DFT results

* tetragonal LiSr2NTe (space group P4/mmm, #123): r2SCAN meta-GGA calculated density 4.503 g cm⁻³, nearest-neighbor distance averaged over all atoms 2.592 Å, unit-cell parameter a 5.282 Å, unit cell dimension c 4.279 Å, average of the 2 shortest interatomic distances from the Sr site 2.641 Å
* trigonal Rh3P3I5F (space group P31m, #157): r2SCAN+D3(BJ) calculated density 6.002 g cm⁻³, nearest-neighbor distance averaged over all atoms 2.418 Å, unit-cell parameter a 6.306 Å, unit cell dimension c 8.477 Å, average of the 3 shortest interatomic distances from the F site 2.326 Å
* trigonal SnSbAsO6 (space group P312, #149): r2SCAN meta-GGA calculated density 5.680 g cm⁻³, nearest-neighbor distance averaged over all atoms 1.941 Å, unit-cell parameter a 5.106 Å, unit cell dimension c 5.328 Å, average of the 6 shortest interatomic distances from the Sb site 1.991 Å
* Sc2GaN3 (space group Pmmm): HSE06 hybrid DFT calculated density 5.203 g cm⁻³, nearest-neighbor distance averaged over all atoms 2.182 Å, unit-cell parameter a 3.115 Å, b 4.441 Å, unit cell dimension c 9.303 Å, average of the 6 shortest interatomic distances from the Ga site 2.192 Å
* trigonal CuO (space group P3m1, #156): r2SCAN meta-GGA calculated density 5.942 g cm⁻³, nearest-neighbor distance averaged over all atoms 1.921 Å, unit-cell parameter a 3.131 Å, unit cell dimension c 13.09 Å, average of the 4 shortest interatomic distances from the Cu site 1.933 Å; vs measured: CuO (C2/c): density = 6.4 g/cm³ (293 to 298 K)
* Hf3WAl2 (space group P-3m1): r2SCAN meta-GGA calculated density 11.59 g cm⁻³, nearest-neighbor distance averaged over all atoms 2.821 Å, unit-cell parameter a 4.701 Å, unit cell dimension c 5.788 Å, average of the 14 shortest interatomic distances from the W site 3.041 Å
* monoclinic Y4Te3Se4 (space group C2/m, #12): r2SCAN meta-GGA calculated density 5.285 g cm⁻³, nearest-neighbor distance averaged over all atoms 2.837 Å, unit-cell parameter a 7.009 Å, b 14.02 Å, unit cell dimension c 6.996 Å, angle β between the conventional lattice vectors a and c 105.5 deg
* Sr2AgIn3 (space group Cm): r2SCAN meta-GGA calculated density 6.059 g cm⁻³, nearest-neighbor distance averaged over all atoms 3.063 Å, unit-cell parameter a 11.70 Å, b 4.952 Å, unit cell dimension c 8.001 Å, angle β between the conventional lattice vectors a and c 132.1 deg
* cubic LiAg2Al (space group Fm-3m, #225): r2SCAN meta-GGA calculated density 6.677 g cm⁻³, nearest-neighbor distance averaged over all atoms 2.722 Å, unit-cell parameter a 6.286 Å, average of the 8 shortest interatomic distances from the Li site 2.722 Å; vs measured: a = 6.316 Å (diffraction)
* orthorhombic Zr2MnB4 (space group Immm, #71): r2SCAN meta-GGA calculated density 5.906 g cm⁻³, nearest-neighbor distance averaged over all atoms 2.050 Å, unit-cell parameter a 3.156 Å, b 3.468 Å, unit cell dimension c 14.42 Å, mean nearest-neighbour (NN) distance of zirconium for a coordination number of 6 2.478 Å
* orthorhombic Hf4ON (space group Cmmm, #65): r2SCAN meta-GGA calculated density 13.40 g cm⁻³, nearest-neighbor distance averaged over all atoms 2.196 Å, unit-cell parameter a 7.529 Å, b 7.540 Å, unit cell dimension c 3.248 Å, average of the 6 shortest interatomic distances from the O site 2.261 Å
* monoclinic La2LuAlO6 (space group P21/c, #14): r2SCAN meta-GGA calculated density 7.485 g cm⁻³, nearest-neighbor distance averaged over all atoms 2.052 Å, unit-cell parameter a 5.627 Å, b 5.675 Å, unit cell dimension c 9.739 Å, angle β between the conventional lattice vectors a and c 124.8 deg
* monoclinic Na3AgAu2C6 (space group C2/m, #12): r2SCAN meta-GGA calculated density 4.906 g cm⁻³, nearest-neighbor distance averaged over all atoms 1.792 Å, unit-cell parameter a 11.73 Å, b 5.261 Å, unit cell dimension c 7.424 Å, angle β between the conventional lattice vectors a and c 108.2 deg
* NbPd2Zn (space group I4/mmm): DFT (PBEsol) calculated density 10.39 g cm⁻³, nearest-neighbor distance averaged over all atoms 2.752 Å, unit-cell parameter a 3.914 Å, unit cell dimension c 7.741 Å, average of the 12 shortest interatomic distances from the Nb site 2.758 Å
* Sn5Si3 (space group Pm): r2SCAN meta-GGA calculated density 4.839 g cm⁻³, nearest-neighbor distance averaged over all atoms 2.629 Å, unit-cell parameter a 7.151 Å, b 4.327 Å, unit cell dimension c 7.517 Å, angle β between the conventional lattice vectors a and c 90.01 deg
* tetragonal ScZrV2As2 (space group I4mm, #107): r2SCAN meta-GGA calculated density 6.492 g cm⁻³, nearest-neighbor distance averaged over all atoms 2.644 Å, unit-cell parameter a 3.736 Å, unit cell dimension c 14.21 Å, average of the 9 shortest interatomic distances from the As site 2.682 Å